Simulation summary

## C11b NbSi2 [I4/mmm]
PET-OMat-S (machine-learned potential) results
shear modulus (Hill average): 101.2 GPa
Young's modulus (Hill average): 250.3 GPa
energy relative to the P6422 structure: 113.3 meV/atom
Poisson's ratio (Hill average): 0.236
longitudinal speed of sound in a polycrystal: 7.270 km/s
transverse speed of sound in a polycrystal: 4.272 km/s
experiment: NbSi2 (P6222): shear modulus 153.2 GPa (single crystal, resonant ultrasound spectroscopy), Young's modulus 362.8 GPa (single crystal, resonant ultrasound spectroscopy); NbSi2 (P6422): Poisson's ratio 0.18 (single crystal, isotropic average of resonant ultrasound elastic constants)

## Y4STe5 [C2/m]
MACE-MPA-0 (machine-learned potential) results
shear modulus (Hill average): 17.37 GPa
Young's modulus (Hill average): 43.55 GPa
Poisson's ratio (Hill average): 0.253
longitudinal speed of sound in a polycrystal: 3.218 km/s
transverse speed of sound in a polycrystal: 1.849 km/s
elastic Debye temperature: 189.6 K

## Ta2Co3Ir [No. 166]
PET-OMat-S (machine-learned potential) results
shear modulus (Hill average): 120.6 GPa
Young's modulus (Hill average): 310.7 GPa
elastic constant C11: 420.0 GPa
elastic constant C12: 158.4 GPa
elastic constant C13: 168.8 GPa
elastic constant C33: 372.6 GPa

## ordered BaSe0.8Te0.2 [No. 87]
PET-OMat-S (machine-learned potential) results
shear modulus (Hill average): 19.51 GPa
Young's modulus (Hill average): 48.95 GPa
elastic constant C11: 68.94 GPa
elastic constant C12: 18.88 GPa
elastic constant C13: 12.34 GPa
elastic constant C33: 74.53 GPa

## PbTa2O6 [P4/mmm]
MACE-MPA-0 (machine-learned potential) results
shear modulus (Hill average): 83.40 GPa
Young's modulus (Hill average): 218.8 GPa
elastic constant C11: 368.4 GPa
elastic constant C12: 84.93 GPa
elastic constant C13: 125.0 GPa
elastic constant C33: 335.9 GPa

## ordered Cd0.375Hg0.125Zn0.5Se [No. 160]
Stillinger-Weber (force field) results
shear modulus (Hill average): 27.98 GPa
Young's modulus (Hill average): 72.64 GPa
elastic constant C11: 109.5 GPa
elastic constant C12: 43.87 GPa
elastic constant C13: 35.60 GPa
elastic constant C33: 93.48 GPa

## BaSrLi2S2F2 [P4mm]
SevenNet-0 (machine-learned potential) results
shear modulus (Hill average): 25.82 GPa
Young's modulus (Hill average): 66.19 GPa
elastic constant C11: 92.24 GPa
elastic constant C12: 26.46 GPa
elastic constant C13: 37.24 GPa
elastic constant C33: 69.86 GPa

## H8Ni3P2O12 [No. 14]
GGA-PBEsol results
shear modulus (Hill average): 45.96 GPa
Young's modulus (Hill average): 118.4 GPa
largest spin moment on one atom: 1.619 μB
Poisson's ratio (Hill average): 0.288
longitudinal speed of sound in a polycrystal: 6.554 km/s
transverse speed of sound in a polycrystal: 3.576 km/s

## WZ indium phosphide
PET-OMat-S+D3(BJ) (machine-learned potential) results
shear modulus (Hill average): 31.23 GPa
Young's modulus (Hill average): 80.51 GPa
elastic constant C11: 107.9 GPa
elastic constant C12: 47.83 GPa
elastic constant C13: 33.20 GPa
elastic constant C33: 128.2 GPa
experiment: InP (F-43m): shear modulus 33 GPa, Young's modulus 95 GPa (polycrystal)

## Cu2CoGaSe4 [No. 121]
MACE-MPA-0 (machine-learned potential) results
shear modulus (Hill average): 19.66 GPa
Young's modulus (Hill average): 53.18 GPa
elastic constant C11: 74.78 GPa
elastic constant C12: 53.13 GPa
elastic constant C13: 52.80 GPa
elastic constant C33: 73.81 GPa

## Nd2MnReSn2 [No. 115]
PET-OMat-S (machine-learned potential) results
shear modulus (Hill average): 30.30 GPa
Young's modulus (Hill average): 80.24 GPa
elastic constant C11: 121.5 GPa
elastic constant C12: 50.99 GPa
elastic constant C13: 53.62 GPa
elastic constant C33: 125.3 GPa

## ScIn3C3 [No. 194]
PET-OMat-S (machine-learned potential) results
shear modulus (Hill average): 62.03 GPa
Young's modulus (Hill average): 155.8 GPa
elastic constant C11: 225.4 GPa
elastic constant C12: 98.90 GPa
elastic constant C13: 46.97 GPa
elastic constant C33: 155.0 GPa

## TiMnRh2 [No. 47]
PET-OMat-S (machine-learned potential) results
shear modulus (Hill average): 67.42 GPa
Young's modulus (Hill average): 175.6 GPa
Poisson's ratio (Hill average): 0.302
longitudinal speed of sound in a polycrystal: 5.168 km/s
transverse speed of sound in a polycrystal: 2.752 km/s
elastic Debye temperature: 376.3 K

## HfGeO4 [Cmmm]
GGA-PBEsol results
shear modulus (Hill average): 115.8 GPa
Young's modulus (Hill average): 297.1 GPa
Poisson's ratio (Hill average): 0.283
longitudinal speed of sound in a polycrystal: 6.922 km/s
transverse speed of sound in a polycrystal: 3.809 km/s

## La2PdZnP2O2 [P-4m2]
MACE-MPA-0 (machine-learned potential) results
shear modulus (Hill average): 42.16 GPa
Young's modulus (Hill average): 108.9 GPa
elastic constant C11: 159.7 GPa
elastic constant C12: 62.00 GPa
elastic constant C13: 59.10 GPa
elastic constant C33: 115.7 GPa

## Ba2CdH6 [No. 139]
SevenNet-l3i5 (machine-learned potential) results
shear modulus (Hill average): 22.14 GPa
Young's modulus (Hill average): 55.42 GPa
elastic constant C11: 76.51 GPa
elastic constant C12: 16.06 GPa
elastic constant C13: 25.31 GPa
elastic constant C33: 51.29 GPa